Calculated properties

Within PBEsol, AuSbS2 (P-1) is found to have a bulk modulus of 20 GPa.
Within rVV10, SnWS$_{4}$ (Cm) is found to have a bulk modulus of 34 GPa.
Cu$_{2}$InGaO$_{4}$ (C2/m) was studied in r2SCAN-L, where its mean electron effective mass equals 0.47 electron masses.
Within r2SCAN+D3(BJ), NaZrPO5 (C2/c) is found to have a calculated band gap of 4.7 eV.
Li$_{2}$SnGeS$_{4}$ (Cm) was studied in PBEsol, where its volume equals 20 Å³ per atom.
zircon-type YVO$_{4}$ was studied in SOGGA, where its calculated band gap equals 2.9 eV. Measurements on it find a band gap of 3.8 eV (zircon, single crystal, optical absorption and reflectance).
Within r2SCAN, Cu2Ag3 (C2/m) is found to have a mean distance from the Cu site to its 12 nearest neighbours of 2.762 Å.
Within HISS, CoAlRuCu (I4/mmm) is found to have a volume of 13 Å³ per atom.
RbSrCaO6I (R3) was studied in r2SCAN, where its static dielectric constant equals 9.
In$_{3}$GaAl$_{2}$Sb$_{6}$ (Pmm2) was studied in PBEsol, where its transverse speed of sound in a polycrystal equals 2.169 km/s and its elastic Debye temperature equals 227.3 K.
CsRbCd$_{2}$P$_{2}$ (P4mm) (+1.6% isotropic strain within the (001) plane) was studied in r2SCAN+D4+SOC, where its energy relative to the unstrained cell equals 2.847 meV/atom and its mean in-plane stress, positive in tension equals 0.968 GPa.
Within HSE06, RhIr$_{2}$Mg$_{3}$ (P4/mmm) is found to have a density of states within about 0.2 eV of the Fermi level of 0.362 states/eV per atom, a shear modulus (Hill average) of 82.21 GPa, a Young's modulus (Hill average) of 208.0 GPa, an elastic constant C11 of 233.0 GPa, an elastic constant C12 of 104.7 GPa and an elastic constant C13 of 105.6 GPa.
Within PBEsol, Ti8Mo2NiPd (I4/mmm) is found to have a formation energy of -0.2 eV per atom.
GaAlSb$_{2}$ (Pmm2) was studied in PBEsol, where its bulk modulus equals 53 GPa.
Within PBEsol, scheelite-type ScVO$_{4}$ (-0.75% isotropic strain within the (001) plane) (remark: without LO-TO splitting) is found to have a highest zone-center phonon frequency of 830 cm⁻¹. As measured, unstrained ScVO4 (I41/a) has a highest zone-centre phonon of 826.1 cm⁻¹ (powder, Raman).
LiAgAl2 (P4/mmm) was studied in v2-sregTM, where its density of states within about 0.2 eV of the Fermi level equals 0.294 states/eV per atom and its mean Fermi velocity equals 7.405 10⁵ m/s.